Simulation summary

We ran SCAN on Mg_In⁰ (8-fold site) in orthorhombic In₃RhMg₂ [Pmma] (24-site supercell) and found that its mean density of states in a window of roughly ±0.4 eV centred on E_F is 0.358 states/eV per atom.

We ran PBEsol+DMFT on the (100) surface of Pd4Sn [Fdd2] (7.2 Å film) and found that its highest long-lived on-site d-electron moment in the paramagnetic (PM) phase is 0.021 Bohr magnetons, its largest instantaneous d-shell magnetic moment is 0.662 Bohr magnetons and its quasiparticle mass renormalisation is 1.045.

We ran v2-sregTM on the (100) surface of YPt2Si [Pnma] (3.6 Å film) and found that its E_vac − E_F is 4.15 eV.

We ran r2SCAN+D4 on a neutral Ba vacancy in Ba3AlN3 [P63/m] (42-atom cell, from the pure elements) and found that its defect formation energy is 4.92 eV.

We ran HSE06 on tetragonal Al₄Ni₂RhIr [P4/mmm] and found that its computed band-gap energy is 0.00 eV.

We ran HSE06+D3(BJ) on Sb substituting for Se in 2H-TaSe2 [P63/mmc] (1 in 16) (remark: doubtful: the cells may differ in a second way, such as a distortion that only some of them made, so their differences needn't come from the stated change) and found that its mean density of states in a window of roughly ±0.4 eV centred on E_F is 0.476 states/eV per atom.

We ran PBEsol on a monoclinic Sn₂PtLa₂(010) slab [C2/m] (thickness t = 9.3 Å) and found that its E_vac − E_F is 3.54 eV.

When Sb_Te in trigonal Hf₃S₅Te [P3m1] (site fraction 1/4) is calculated with OFR2 (remark: doubtful: it includes the strain energy of another functional's geometry), the ΔE_sub is 1.23 eV.

We ran r2SCAN+D3(BJ)-ATM on a tetragonal WTi₂B₂(100) slab [P4/mbm] (thickness t = 12.0 Å) and found that its E_vac − E_F is 3.88 eV.

When Ga_Mg in post-perovskite magnesium metagermanate (site fraction 1/6) is calculated with r2SCAN+SOC, the computed widest gap in the density of states around E_F is 2.346 eV and the computed energy of the lowest unoccupied state relative to the highest occupied state is 0.000 eV. Measurements on undoped MgGeO3 (Pbca) find an optical gap of 5.68 eV (polycrystal, 295 K, diffuse reflectance).

When N substituting for Ga (3-fold site) in FeGa3 [P42/mnm] (1 in 24) is calculated with r²SCAN, the ΔE_sub is 3.04 eV.

When Sn_Ge (next to 6 Ni and 3 Pd) in trigonal NiPdGe [P31m] (site fraction 1/9) is calculated with PBEsol, the ΔE_sub is 0.99 eV.

We ran HSE06 on a trigonal CoFe₅(11-20) slab [P-3m1] (thickness t = 7.9 Å) and found that its computed band-gap energy is 0.00 eV.

When a neutral Zn vacancy in Cs2SnZn2Te4 [P-1] (27-atom cell, from the pure elements) is calculated with PET-OMAD-S (machine-learned potential), the defect formation energy is 1.06 eV.

When Ru4CuAl5 [P4/mmm] is calculated with LDA, the mean density of states in a window of roughly ±0.2 eV centred on E_F is 0.567 states/eV per atom.

When rock salt strontium polonide is calculated with PET-MAD-S 1.6 (machine-learned potential), the VRH shear modulus G is 20.14 GPa, the Young's modulus E in the Hill approximation is 50.30 GPa, the C11 is 75.21 GPa, the C12 is 12.45 GPa, the C44 is 14.85 GPa and the Poisson's ratio (Voigt–Reuss–Hill average) is 0.249.

When the (110) surface of FeCoSb4 [P2/m] (11.2 Å film) is calculated with PBEsol, the average nearest-neighbor distance is 2.463 Å, the film thickness measured between the outermost atomic centers is 9.249 Å and the minimum distance between any two atoms is 2.425 Å.

We ran r²SCAN on Nᵢ⁰ in tetragonal VSiSb [P4/nmm] (24-atom supercell, elemental reference states) and found that its defect formation energy is 1.89 eV.

When a cubic CrNb(110) slab [Pm-3m] (thickness t = 4.3 Å) is calculated with PBEsol, the E_vac − E_F is 4.46 eV.

We ran HSE06+D3(BJ) on P_Te in tetragonal V₂Te [P4/nmm] (site fraction 1/8) and found that its mean density of states in a window of roughly ±0.4 eV centred on E_F is 0.533 states/eV per atom.

When Cl_C in GaTi₂C MAX phase (site fraction 1/8) is calculated with PBEsol+DMFT, the highest long-lived on-site d-electron moment in the paramagnetic (PM) phase is 0.131 Bohr magnetons and the largest instantaneous d-shell magnetic moment is 1.599 Bohr magnetons.

When a rhombohedral Pd₃Se₂(0001) slab [R32] (thickness t = 7.8 Å) is calculated with HSE06 (remark: doubtful: it includes the strain energy of another functional's geometry), the E_surf is 1.09 J m-2.

When P_Se (site 2 of 2) in hexagonal NbSe₂ (niobium diselenide) [P6₃/mmc] (site fraction 1/32) is calculated with r2SCAN+D3(BJ) (remark: doubtful: the cells may differ in a second way, such as a distortion that only some of them made, so their differences needn't come from the stated change), the ΔE_sub is 1.35 eV.

We ran HSE06 on Mn_Na in tetragonal TcNa₄O₅ [I4] (site fraction 1/12) and found that its total spin magnetic moment of the cell is 1 Bohr magnetons and its largest local spin magnetic moment μ_spin is 3.443 Bohr magnetons.

When Vac_Zn⁰ (next to 8 Ag and 6 Zn) in tetragonal Zn₄Ag₃Rh [P4/mmm] (32-site supercell) is calculated with HSE06, the mean density of states in a window of roughly ±0.4 eV centred on E_F is 0.220 states/eV per atom.

We ran PBEsol on monoclinic BeNa₂S₂ [C2/c] (remark: doubtful: it relaxed to a cell whose proportions differ from the given one's by over 8%) and found that its computed widest gap in the density of states around E_F is 3.445 eV and its computed energy of the lowest unoccupied state relative to the highest occupied state is 3.445 eV.

We ran r2SCAN-L on monoclinic Ge₅Si [P2₁/m] and found that its electron effective mass m* is 0.12 m0.

When Fe_Cu in tetragonal Cu₂Au₃ [I4/mmm] (site fraction 1/10) is calculated with r²SCAN, the mean density of states in a window of roughly ±0.4 eV centred on E_F is 0.345 states/eV per atom, the spin polarization near the Fermi level is -23.37 %, the total spin magnetic moment of the cell is 3.321 Bohr magnetons and the largest local spin magnetic moment μ_spin is 3.308 Bohr magnetons.

We ran HSE12s on Ca_Cd in chalcopyrite cadmium tin phosphide [I-42d] (site fraction 1/8) and found that its computed widest gap in the density of states around E_F is 1.298 eV and its computed energy of the lowest unoccupied state relative to the highest occupied state is 1.298 eV. Measurements on undoped CdSnP2 (chalcopyrite, I-42d) find a band gap of 1.16 eV.

We ran PBEsol on tetragonal Al₄GaRhSc [P4/mmm] and found that its mean density of states in a window of roughly ±0.4 eV centred on E_F is 0.291 states/eV per atom.

We ran r²SCAN on P_Te (next to 2 Cu and 2 Zr) in monoclinic ZrCu₂Te₃ [C2/m] (site fraction 1/12) and found that its mean density of states in a window of roughly ±0.4 eV centred on E_F is 0.272 states/eV per atom.

We ran SG4 on the (10-10) surface of La3Rh2AgIn3 [P-62m] (19.6 Å film) (remark: doubtful: it includes the strain energy of another functional's geometry) and found that its E_surf is 1.14 J m-2.